First-principles data

Task: estimate the r²SCAN result for GaLaPd [Pnma, orthorhombic].
Answer: V/N 22 Å3/atom

Task: estimate the HSE06 result for anti-K2NiF4-type Bi₂Ca₄O.
Answer: calculated band gap 1.4 eV

Task: estimate the r2SCAN+rVV10 result for the (10-1) surface of NbTe3 [P21/m].
Answer: work function 4.6 eV

Task: estimate the r²SCAN result for monoclinic CaGa₂O₄.
Answer: magnetic moment 0.0 Bohr magnetons per atom

Task: estimate the a search for hops corrected in HSE06 (with a learned potential, which alone relaxed some or all structures) result for MnO₆Ti₂Zn [R3, rhombohedral] (ion: Cu, by: interstitial, directions: 1).
Answer: HSE06 migration barrier of interstitial Cu along the lowest-energy path 0.281 eV

Q: What does r²SCAN give for ReTa [Cmmm, orthorhombic]?
A: The magnetic moment is 0.0 Bohr magnetons per atom.

Q: What does r²SCAN give for Cd₅Ti [Cmmm, orthorhombic]?
A: The formation energy from the elements is 0.0 eV atom⁻¹.

Q: What does r2SCAN+rVV10 give for Pb3Bi2S6 [C2/m]?
A: The incompressibility is 51 GPa.

Q: What does the study of doping limits (r2SCAN, against HSE06's band edges) give for InLi₃O₈P₂ [C2/m, monoclinic]?
A: The Fermi-level limit for hole doping, measured upward from the top of the valence band is 1.72 eV.

Q: What does r²SCAN give for a (112̄0)-oriented surface of Cu₁₈NaP₁₈Sr₁₇ [P3̄m1, trigonal]?
A: The surface energy γ is 1.0 J m-2.

Q: What does PBEsol give for CdHg₄Se₄Te [I4̄m2, tetragonal]?
A: The formation energy from the elements is -0.3 eV atom⁻¹.

Q: What does r²SCAN give for the point defect Nᵢ in Al₂Fe₃Si₃ [P1̄, triclinic]?
A: The volume occupied by a single inserted N atom is 7.9 Å3 and the ΔM_tot of the cell on adding one N atom is 0.00 μ_B.

Task: estimate the r2SCAN+rVV10 result for a neutral Ga vacancy in CuGa3As2Te2 [P-4m2].
Answer: vacancy-induced Δμ_tot 0.00 μ_B

Task: estimate the r2SCAN+rVV10 result for a (001)-oriented surface of Al₂O₆Sr₃ [P2₁/c, monoclinic] (remark: the crystal distorts in a learned potential).
Answer: ionisation energy I at the semilocal level 3.93 eV and semi-local DFT electron affinity (EA) 0.58 eV

Task: estimate the r2SCANh result for C₈Ga₂₄GeN₂₄Si₇ [Cm, monoclinic].
Answer: calculated band gap 3.7 eV

Task: estimate the r2SCAN+rVV10 result for Sr2NbO4 [I4/mmm].
Answer: rigidity modulus 71 GPa and modulus of elasticity 183 GPa

Task: estimate the r²SCAN result for Ba2Mg5Pb3 [Ibam].
Answer: magnetic moment 0.0 Bohr magnetons per atom

Q: What does r²SCAN give for the (10-10) surface of Mn2Fe5Al [R-3m]?
A: The work function is 4.0 eV.

Task: estimate the HSE06 result for As₇Au₈BiO₃₂ [C2, monoclinic].
Answer: calculated band gap 3.0 eV

Q: What does r2SCAN+rVV10 give for Ca₂NO₃P [Pnma, orthorhombic]?
A: The D_calc is 3.37 g/cm³, the formation energy ΔEcp relative to the most competing phases is -18 meV atom⁻¹ and the E_coh per atom is 5.76 eV atom⁻¹.

Task: estimate the r2SCAN+rVV10 result for AsTe₃Y₄ [Cmmm, orthorhombic].
Answer: D_calc 6.05 g/cm³, formation energy ΔEcp relative to the most competing phases 18 meV atom⁻¹, E_coh per atom 5.16 eV atom⁻¹ and D(EF) 0.42 per eV per atom

Task: estimate the r2SCAN+rVV10 result for InNi₆Y₁₂ [Im3̄, cubic].
Answer: elongation of the Wulff shape 1, Wulff shape flatness 1, average surface energy of the equilibrium crystal shape 1.36 J m-2, E_f of a 5 nm nanoparticle -0.090 eV atom⁻¹, sphericity Ψ of the equilibrium particle shape 0.98 and contribution of {100} to the surface area of the equilibrium crystal shape (ECS) 10.5 %

Q: What does r²SCAN give for a (110)-oriented surface of Pd₈Se [I4/mmm, tetragonal]?
A: The work function is 4.8 eV.

Q: What does r2SCAN+rVV10 give for the point defect V_{S}⁰ in Bi₄CdIn₄S [R3m, rhombohedral]?
A: The vacancy-induced Δμ_tot is 0.00 μ_B.

Q: What does derived from a search for surface states (r2SCAN) give for BeO₂Zn [I4̄2d, tetragonal] (remark: may differ on a face or cut of like energy)?
A: The semilocal Eg(surface)/Eg(bulk) is 97 %.

Task: estimate the r²SCAN result for In₂MgO₄ [Imma, orthorhombic].
Answer: high-frequency dielectric constant ε∞ 3.99, lowest optical phonon frequency at Γ 111 1/cm and highest phonon frequency at Γ with the non-analytical term correction 666 1/cm

Task: estimate the r²SCAN result for Al₂Ir [Pnma, orthorhombic].
Answer: D_calc 9.24 g/cm³, E_coh per atom 5.61 eV atom⁻¹ and D(EF) 0.22 per eV per atom

Q: What does r2SCAN+rVV10 give for Ho2Ni2In [Cmmm] (remark: 4f moments left out)?
A: The magnetic moment is 0.0 Bohr magnetons per atom.

Task: estimate the r²SCAN result for B₂TiW [Amm2, orthorhombic].
Answer: elongation of the Wulff shape 1.03, Wulff shape flatness 1.07, surface area fraction of the dominant form on the equilibrium crystal shape 50 %, average surface energy of the equilibrium crystal shape 3.537 J m-2, E_f of a 5 nm nanoparticle -0.538 eV atom⁻¹ and sphericity Ψ of the equilibrium particle shape 0.94

Task: estimate the r²SCAN result for Au₂Cs₃ [Pnma, orthorhombic].
Answer: incompressibility 9 GPa

Task: estimate the r2SCAN+rVV10 result for Ti4C3N [R-3m].
Answer: magnetic moment 0.0 Bohr magnetons per atom

Task: estimate the r²SCAN result for MnRuAs [P-62m].
Answer: V/N 15 Å3/atom
In the lab, it shows a volume of 14.76 Å³/atom (diffraction).